DFT results

HfO<sub>2</sub> [Pbcn, orthorhombic]
functional: DFT-r2SCAN
theoretical density: 9.626 g/cm^3
⟨d<sub>NN</sub>⟩: 2.030 Å
unit-cell edge length a: 4.877 Å
unit-cell parameter b: 5.720 Å
unit-cell parameter c: 5.207 Å
average bond length from Hf to its 6 closest atoms: 2.085 Å
measured: HfO2 (phase not stated): density = 10.108 g/cm³ (X-ray diffraction)

thortveitite-type In<sub>2</sub>Si<sub>2</sub>O<sub>7</sub>
functional: DFT-r2SCAN
theoretical density: 4.991 g/cm^3
⟨d<sub>NN</sub>⟩: 1.717 Å
unit-cell edge length a: 6.657 Å
unit-cell parameter b: 8.648 Å
unit-cell parameter c: 4.716 Å
lattice angle β of the conventional cell: 102.8 deg
measured: density = 5112 kg/m³, a = 6.626, b = 8.604, c = 4.707 Å (single crystal, 300 K, single-crystal X-ray diffraction, on the paper's own axes)

HfZrIr4Zn2 [I-4m2]
functional: DFT-r2SCAN
theoretical density: 15.60 g/cm^3
⟨d<sub>NN</sub>⟩: 2.695 Å
unit-cell edge length a: 6.115 Å
unit-cell parameter c: 13.32 Å
average bond length from Zr to its 8 closest atoms: 2.765 Å

Eu<sub>2</sub>MgZnAl<sub>6</sub> [C222, orthorhombic]
functional: DFT-PBEsol
theoretical density: 4.449 g/cm^3
⟨d<sub>NN</sub>⟩: 2.718 Å
unit-cell edge length a: 6.036 Å
unit-cell parameter b: 11.36 Å
unit-cell parameter c: 6.050 Å
average bond length from Mg to its 8 closest atoms: 2.874 Å

Ru<sub>4</sub>CoNi<sub>3</sub>Al<sub>8</sub> [I4/mmm, tetragonal]
functional: DFT-r2SCAN
theoretical density: 7.124 g/cm^3
⟨d<sub>NN</sub>⟩: 2.512 Å
unit-cell edge length a: 8.155 Å
unit-cell parameter c: 5.995 Å
average bond length from Co to its 8 closest atoms: 2.497 Å
average bond length from Ni to its 8 closest atoms: 2.542 Å

RhSb<sub>3</sub>Se<sub>8</sub> [R-3m, rhombohedral]
functional: r²SCAN+D3(BJ)
theoretical density: 6.122 g/cm^3
⟨d<sub>NN</sub>⟩: 2.609 Å
unit-cell edge length a: 7.564 Å
unit-cell parameter c: 18.06 Å
average bond length from Se to its 3 closest atoms: 2.680 Å

Sr<sub>6</sub>As<sub>2</sub>PAt<sub>3</sub> [C2/m, monoclinic]
functional: DFT-r2SCAN
theoretical density: 4.995 g/cm^3
⟨d<sub>NN</sub>⟩: 3.197 Å
unit-cell edge length a: 7.996 Å
unit-cell parameter b: 13.85 Å
unit-cell parameter c: 8.456 Å
lattice angle β of the conventional cell: 108.4 deg

Ir4AlIn2Sn3 [P2/m]
functional: DFT-r2SCAN
theoretical density: 12.25 g/cm^3
⟨d<sub>NN</sub>⟩: 2.664 Å
unit-cell edge length a: 5.567 Å
unit-cell parameter b: 4.388 Å
unit-cell parameter c: 7.667 Å
lattice angle β of the conventional cell: 90.18 deg

Cs<sub>2</sub>Fe<sub>4</sub>Sb<sub>3</sub>P [Amm2, orthorhombic]
functional: DFT-PBEsol
theoretical density: 6.284 g/cm^3
⟨d<sub>NN</sub>⟩: 2.560 Å
unit-cell edge length a: 5.372 Å
unit-cell parameter b: 5.374 Å
unit-cell parameter c: 16.21 Å
average bond length from P to its 4 closest atoms: 2.186 Å

Ba<sub>6</sub>Au<sub>3</sub>As<sub>2</sub>P [Immm, orthorhombic]
functional: DFT-r2SCAN
theoretical density: 7.050 g/cm^3
⟨d<sub>NN</sub>⟩: 3.419 Å
unit-cell edge length a: 5.616 Å
unit-cell parameter b: 7.944 Å
unit-cell parameter c: 16.85 Å
average bond length from P to its 8 closest atoms: 3.409 Å

BiSb<sub>3</sub>W<sub>2</sub>O<sub>12</sub> [Cm, monoclinic]
functional: DFT-PBEsol
theoretical density: 7.655 g/cm^3
⟨d<sub>NN</sub>⟩: 1.966 Å
unit-cell edge length a: 16.27 Å
unit-cell parameter b: 3.728 Å
unit-cell parameter c: 8.322 Å
lattice angle β of the conventional cell: 103.0 deg

Cr<sub>8</sub>C<sub>5</sub>P<sub>3</sub> [C2, monoclinic]
functional: DFT-r2SCAN
theoretical density: 6.233 g/cm^3
⟨d<sub>NN</sub>⟩: 2.015 Å
unit-cell edge length a: 7.793 Å
unit-cell parameter b: 7.339 Å
unit-cell parameter c: 5.647 Å
lattice angle β of the conventional cell: 110.2 deg